Calculated properties

At the BLYP level, the (11-20) surface of TiCu (space group P-6m2) (4.1 Å film) shows an electronic DOS in a window of about ±0.2 eV centered on the Fermi energy of 1.324 states/eV per atom.
At the r2SCAN level, the (100) ordered Sn0.5Ge0.5O2 surface (space group P-421m) (9.2 Å thick) shows an E_vac − E_CBM of 6.09 eV.
According to PBEsol, the (001) alpha-sodium vanadium trioxide surface (5.5 Å thick) has an E_vac − E_CBM of 4.11 eV.
According to rev-vdW-DF2, a neutral W antisite on the Te site (site 1 of 4) in ordered W0.5Mo0.5Se0.5S0.5Te (space group P3m1) (periodic cell with 36 atoms) has an average outward displacement of the defect's nearest neighbors of -0.203 Å and a displacement d_max of the most displaced host atom of 0.205 Å.
At the r2SCAN level, a sheet of WS2 shows an ionization energy of 5.89 eV.
At the PBE+D3(BJ) level, Sb2AsPO8 (space group Pm) shows a low-frequency dielectric constant of 27.1.
According to PBE, IrO2 (space group P42/mnm) has a crystallographic density Dx of 11.32 g/cm^3, a mean nearest-neighbour distance of 1.981 Å, a cell length a of 4.540 Å, a c of 3.189 Å and an average distance between Ir and its 6 nearest neighbours of 2.003 Å. In the lab, it shows a density of 11.7 g/cm³ and a = 4.517, c = 3.159 Å (powder, from Ir-Ir distances fitted to Ir L3-edge EXAFS).
At the MACE-MPA-0+D3(BJ) (machine-learned potential) level, zinc-blende gallium monoarsenide shows a formation energy from the elements of -0.32 eV per atom. As measured, it has a formation enthalpy of -74.1 kJ/mol, or -0.384 eV/atom (zincblende, 298.15 K).
At the PBE level, a freestanding sheet of FeCdCl4 (space group C2/m) (1-layer-thick film) shows a magnetic moment of 0.67 Bohr magnetons per atom.
According to PBEsol, a (001) slab of altaite (lead monotelluride) (19.3 Å thick) has an ionization energy of 4.64 eV. In the lab, PbTe (Fm-3m) shows an ionisation energy of 4.9 eV (photoemission threshold).
According to rVV10, Zn2Cd3MgO6 (space group P3m1) has a calculated HOMO-LUMO gap of 0.000 eV.
According to TPSS, a neutral C antisite on the Si site (site 2 of 2) in PbSi2C3 (space group P63mc) (36-atom supercell, referenced to the pure elements) (remark: doubtful: it includes the strain energy of another functional's geometry) has an E_form of 4.61 eV.
According to LAK, the (110) surface of AlSb (space group F-43m) (15.2 Å film) has an ionization energy of 5.00 eV. As measured, it has an ionisation energy of 5.22 eV (single crystal, (110) face, 2e+17 carriers per cm³, 300 K, p-type, photoemission threshold).
According to PBE, a neutral vacancy on the Nb sublattice in NbTi2CN2 (space group P3m1) (24-atom supercell, referenced to the pure elements) has an E_form of 3.20 eV.
According to LDA+SOC, a sheet of Al2TeSe (space group R3m) (1 layer) (remark: doubtful) has an ionization energy of 5.23 eV.
At the B3LYP level, zinc-blende aluminum monophosphide shows a calculated E_gap of 3.02 eV. Experiment gives AlP (F-43m) a band gap of 2.45 eV (300 K, indirect absorption edge).